Simulation summary

SG4 gives orthorhombic SrScPO [Pmc2_1, orthorhombic] a computed energy gap of 1.23 eV. r2SCAN gives cubic Ir4N [Pm-3m, cubic] a softest optical mode frequency at q = 0 (negative if unstable) of -425.4 cm^-1. r2SCAN gives tetragonal YNbO4 [I41/a] (-0.75% uniaxial strain along [001]) a volume per atom of 12.3 Å3/atom. When unstrained YNbO4 (C2/c) is measured, the volume is 12.36 Å³/atom (diffraction). PBE0 predicts that tetragonal Rb2NiBr5 [I4mm, tetragonal] (using the Cs2NiBr5 cell parameters) (remark: doubtful: the step to a band edge, which was taken from another method's bands, may not hold here) has a computed energy gap of 1.83 eV.